crystal & space group & case & experiment & functional & remark & work function [eV] \\
\hline
B2 Ta3(100) surface & P4/mbm & slab thickness = 6.2 Å & - & DFT (r2SCAN) & - & 4.14 \\
1T-Nb2CS2 & P-3m1 & ultrathin sheet, 1L & - & DFT-LDA & - & 5.78 \\
Ca1 Cd1 Pt2 Sr1(010) surface & Imm2 & slab thickness = 8.8 Å & - & DFT (PBE) & - & 3.21 \\
C1 N1 Ta1 Zr1(11-20) surface & R3m & slab thickness = 4.8 Å & - & DFT (PBE) & - & 3.65 \\
NiCu4 & - & (001) film, about 11 Å thick ({311} on the underlying cubic axes), with Al for the outermost Cu & - & BLYP & - & 3.83 \\
C2 Nb1 Ta1(11-20) surface & R-3m & slab thickness = 7.9 Å & - & WC & - & 3.71 \\
Fe1 Ni3(100) surface & I4/mmm & slab thickness = 3.5 Å & - & DFT (PBEsol) & - & 4.87 \\
VWN2 & P-6m2 & (11-20) surface, 8.5 Å film & - & DFT (PBE) & - & 4.50 \\
CoCuAl & F-43m & (110) surface, 5.8 Å film & - & DFT (PBEsol) & doubtful & 4.58 \\
Al1 Ga1 Ni1 Ru1(110) surface & P4mm & slab thickness = 6.3 Å & - & DFT (PBE) & - & 4.74 \\
fluorite-type CoSi2(110) surface & Fm-3m & slab thickness = 9.4 Å & CoSi2 (Fm-3m): work function = 4.77 eV (photoemission in ultrahigh vacuum) & DFT (PBEsol) & - & 4.97 \\
Pd1 Pt1 Si2(010) surface & Pmc2_1 & slab thickness = 6.1 Å & - & rev-vdW-DF2 & - & 5.19 \\
Al2Cu & Immm & (110) surface, 4.5 Å film & - & DFT-LDA & - & 4.47 \\
Hf1 Si4 Ti1(010) surface & Amm2 & slab thickness = 5.4 Å & - & DFT (PBEsol) & - & 4.55 \\
NbAs & I41md & (110) surface, 6.1 Å film & - & DFT (PBEsol) & - & 3.90 \\
B20 NiSi(001) surface & - & slab thickness = 9.0 Å & NiSi (Pnma): work function = 4.7 eV & DFT (PBE) & - & 4.72 \\
In2 P1 Sb1(11-20) surface & R-3m & slab thickness = 4.0 Å & - & DFT (PBE) & - & 4.67 \\
Cu1 Ta1(10-10) surface & R-3m & slab thickness = 6.4 Å & - & DFT (PBE) & - & 4.57 \\
hcp Zn(0001) surface & - & slab thickness = 20.9 Å & work function = 4.26 eV ((0001) face, photoelectric) & DFT (PBEsol) & - & 4.28 \\
anti-CdI2-type Ag2O(11-20) surface & - & slab thickness = 6.2 Å & - & DFT (r2SCAN) & - & 4.96 \\
As1 Ta1(110) surface & I4_1md & slab thickness = 6.1 Å & - & hybrid DFT (HSE06) & - & 4.15 \\
CoNiGeSi & P21/m & (001) surface, 5.8 Å film & - & DFT (PBE) & - & 4.36 \\
Ir1 O4 Ti1(100) surface & Cmmm & slab thickness = 12.7 Å & - & DFT (PBE) & - & 5.79 \\
Cd1 Cu2 O4 Sn1(010) surface & C2/m & slab thickness = 4.9 Å & - & DFT (PBEsol) & - & 4.94 \\